DFT results

cubic perovskite TlNiF3 [Pm-3m, no. 221] by DFT-LDA -> largest single-site spin moment (m_max) 1.518 μ_B
MgZnO2 [I-42d, no. 122], (001) plane strained biaxially by +1.5% by GW (G0W0@PBE) -> calculated minimum direct band gap 3.717 eV; vs expt.: MgZnO2 (alloy, P63mc): band gap 4.5 eV (film)